Computed values

formula	space group	system	functional	remark	result	experiment
A15 SnTa₃	-	yttrium substituting for tantalum (YTa), 1 out of 24	DFT (PBEsol)	-	substitutional energy 1.0 eV	-
Fe2Co3Ni3	P-1	Ru substituting for Fe, 1 in 8	DFT (r2SCAN)	doubtful: it includes the strain energy of another functional's geometry	substitutional energy 0.5 eV	-
LiPo₂Y	R-3m, rhombohedral	neutral yttrium vacancy (VY), 28 atoms per supercell, pure elements as reference	hybrid DFT (HSE06)	doubtful: it includes the strain energy of another functional's geometry	formation energy 6.1 eV	-
Hf₅In	P4/mmm, tetragonal	zirconium substituting for hafnium (ZrHf) (site 3 of 3), 1 out of 20	OFR2	-	N(E) within ~0.4 eV of EF 1.070 states/eV per atom	-
F₂MnO	P2₁/c, monoclinic	-	DFT (PBEsol)	-	magnetization M 1.0 μ_B/atom	-
Cl₆CsI	R-3m, rhombohedral	(11-20) facet, 15.0 Å thick film	mBEEF	-	ionization energy 7.8 eV	-
ordered Mg₂PtIn₀.₅Al₀.₅	P-6m2, hexagonal	(11-20) facet, 4.5 Å thick film	HSEsol	-	work function Φ 3.9 eV	-
C₂N₂NbZr₃	R-3m, rhombohedral	tungsten substituting for niobium (WNb), 1 out of 4	WC	doubtful: it includes the strain energy of another functional's geometry	substitutional energy 1.3 eV	-
CuLa₃Pd₈	Cm, monoclinic	neutral lanthanum vacancy (VLa) (next to 1 Cu, 3 La and 12 Pd), 36 atoms per supercell	DFT (r2SCAN)	-	avg. 1NN radial relaxation around the defect (+ outward, − inward) -0.232 Å; maximum change in position of a host atom 2.271 Å	-
BaP₁₀Si₇	P1, triclinic	germanium substituting for phosphorus (GeP) (site 3 of 10), 1 out of 20	DFT (r2SCAN)	-	total spin magnetic moment of the cell 0.997 μ_B; largest atomic spin magnetic moment 0.282 μ_B	-
Au₄In₂Sb	P2₁/m, monoclinic	neutral indium antisite on the gold site (InAu) (10-fold site), 28 atoms per supercell, pure elements as reference	hybrid DFT (HSE06)	doubtful: it includes the strain energy of another functional's geometry	formation energy 0.0 eV	-
LaO₂	C2/m, monoclinic	(010) facet, 6.1 Å thick film	PET-OMAD-S+D3(BJ) (machine-learned potential)	-	surface energy 0.9 J/m²	-
BaGe₂NiRu	I-4m2, tetragonal	neutral ruthenium antisite on the nickel site (RuNi), 25 atoms per supercell, pure elements as reference	SevenNet-0 (machine-learned potential)	doubtful: it relaxed to a cell whose proportions differ from the given one's by over 8%	formation energy 0.1 eV	-
CsRbY2Se4	P-6m2	(11-20) surface, 8.4 Å film	N12-SX	-	ionization energy 4.7 eV	-
AuSnZr₆	Pm-3, cubic	bismuth substituting for tin (BiSn), 1 out of 4	DFT (PBEsol)	-	N(E) within ~0.4 eV of EF 0.844 states/eV per atom	-
Rh2Co3Ni	P3m1	-	hybrid DFT (HSE06)	doubtful: it includes the strain energy of another functional's geometry	E_f -0.1 eV atom⁻¹	-
Ag₃As₂O₈Sc	C2/m, monoclinic	-	DFT (PBEsol)	-	G_Hill 22.21 GPa; Hill-averaged Young's modulus 62.15 GPa; Voigt-Reuss-Hill Poisson ratio ν_VRH 0.399; longitudinal sound speed in the polycrystalline material 4.772 km s⁻¹; transverse acoustic velocity vT in polycrystalline form 1.955 km s⁻¹; Debye temperature derived from elastic moduli 278.8 K	-
HfS₃SeSn	P3m1, trigonal	arsenic substituting for sulfur (AsS) (site 4 of 6), 1 out of 18	r2SCAN+D3(BJ)	-	unit-cell parameter a 3.680 Å; c lattice constant 24.30 Å; ⟨dNN⟩ (dopant site, 3-fold coordination) 2.706 Å; change in cell volume per atom 0.604 %	-
ZrS2	R-3m	sheet, 1 layer	HISS	-	computed band gap 2.4 eV	bulk ZrS2 (1T, P-3m1): band gap = 1.7 eV
Al₂SeSi	I-42d, tetragonal	-	rSCAN	-	computed band gap 1.5 eV	-
PdPt₂RhSc₄	R-3m, rhombohedral	zinc substituting for platinum (ZnPt), 1 out of 8	hybrid DFT (HSE06)	-	substitutional energy 2.0 eV	-
Al₃MoNb₁₂	Pmmm, orthorhombic	gallium substituting for aluminum (GaAl) (site 1 of 2), 1 out of 6	hybrid DFT (HSE06)	-	N(E) within ~0.4 eV of EF 0.754 states/eV per atom	-
Ga₅NSr₆	R-3c, rhombohedral	neutral strontium vacancy (VSr), 24 atoms per supercell	DFT (r2SCAN)	-	N(E) within ~0.4 eV of EF 0.348 states/eV per atom	-
N₂OZr₆	Pnnm, orthorhombic	(001) facet, 14.6 Å thick film	vdW-DF2	-	computed band gap 0.0 eV	-